{"compound": "rock salt HfN", "space_group": "Fm-3m, No. 225", "method": "vdW-DF-cx", "computed band gap [eV]": 0.00, "experiment": "band gap 0 eV (a metal, no gap)"}
{"compound": "CePbIn2O6", "space_group": "R32", "method": "PBE", "crystallographic density D_x [g/cm^3]": 7.743, "average distance from each atom to its closest neighbor [angstrom]": 2.182, "a [angstrom]": 5.926, "lattice constant c [angstrom]": 14.24, "mean In-site bond distance (CN = 6) [angstrom]": 2.191}
{"compound": "LaPd2Al3", "space_group": "P6/mmm, No. 191", "method": "PBE", "remark": "doubtful: it includes the strain energy of another functional's geometry", "ΔH_f [eV atom⁻¹]": -0.83}
{"compound": "MnZnPI", "space_group": "Cm, No. 8", "system": "+2.25% biaxial strain in the (010) plane, other dimensions held", "method": "PBE", "average distance from each atom to its closest neighbor [angstrom]": 2.446, "min. P–1NN distance [angstrom]": 2.264, "longest P bond length in the first coordination shell [angstrom]": 2.438}
{"compound": "ZnGeN2", "space_group": "R3m, No. 160", "method": "RPBE+U", "volume per atom [Å3/atom]": 11.9, "experiment": "ZnGeN2 (Pna21): volume 11.40 Å³/atom (diffraction)"}
{"compound": "AuCuSn2", "space_group": "P-3m1, No. 164", "system": "-0.8% biaxial strain in the (0001) plane", "method": "LDA", "volume per atom [Å3/atom]": 19.6}
{"compound": "Fe3CoNi2", "space_group": "C2/m, No. 12", "method": "SevenNet-0 (machine-learned potential)", "B_0 [GPa]": 145}
{"compound": "Ba2ZrTiO6", "space_group": "P4/mmm", "system": "+2.4% uniaxial strain along [100], other dimensions held", "method": "LDA", "average distance from each atom to its closest neighbor [angstrom]": 2.175, "min. Ti–1NN distance [angstrom]": 1.981, "longest Ti bond length in the first coordination shell [angstrom]": 2.040}
{"compound": "Ag4In", "space_group": "P-6m2, No. 187", "system": "+1.2% biaxial strain in the (0001) plane", "method": "PBEsol", "a [angstrom]": 3.023, "lattice constant c [angstrom]": 22.94, "crystallographic density D_x [g/cm^3]": 9.996, "average distance from each atom to its closest neighbor [angstrom]": 2.870, "min. Ag–1NN distance [angstrom]": 2.836, "longest Ag bond length in the first coordination shell [angstrom]": 3.023}
{"compound": "PbCrO3", "space_group": "Pm-3m", "method": "LDA", "remark": "not the ground state", "density of electronic states g(E) within roughly 0.2 eV on either side of the Fermi level [states/eV per atom]": 0.674, "spin polarization near E_F [%]": 74.79, "highest spin magnetic moment among all atomic sites [μB]": 1.659, "experiment": "ordered moment 2.1 μB (cubic perovskite, for Cr)"}
{"compound": "WGeSi", "space_group": "I4mm", "method": "PBE", "volume per atom [Å3/atom]": 14.5}
{"compound": "Nb2W2Mo", "space_group": "C2/m, No. 12", "system": "-3% biaxial strain in the (001) plane", "method": "PET-OMAD-S (machine-learned potential)", "energy difference ΔE with respect to the unstrained lattice [meV per atom]": 27.01, "average in-plane stress (tensile positive) [GPa]": -8.915}
{"compound": "Li6CSe", "space_group": "P-6m2, No. 187", "system": "at 12 GPa", "method": "PBEsol", "volume per atom [Å3/atom]": 10.5}
{"compound": "cinnabar-type HgTe", "system": "+2.25% biaxial strain in the (0001) plane, other dimensions held", "method": "PBE+D3", "remark": "without LO-TO splitting", "highest optical phonon frequency at Γ [cm-1]": 173, "experiment": "HgTe (zinc blende, F-43m): highest zone-centre phonon 116 cm⁻¹ (film, 1.5 K, resonant Raman scattering)"}
{"compound": "ordered Ta0.5Nb0.5C", "space_group": "P3m1, No. 156", "method": "PBEsol", "computed band gap [eV]": 0.00}
{"compound": "ordered Sn0.5Ge0.5O2", "space_group": "Cmmm, No. 65", "system": "+2.25% shear strain between [100] and [001]", "method": "MACE-MPA-0 (machine-learned potential)", "remark": "without LO-TO splitting", "highest optical phonon frequency at Γ [cm-1]": 734}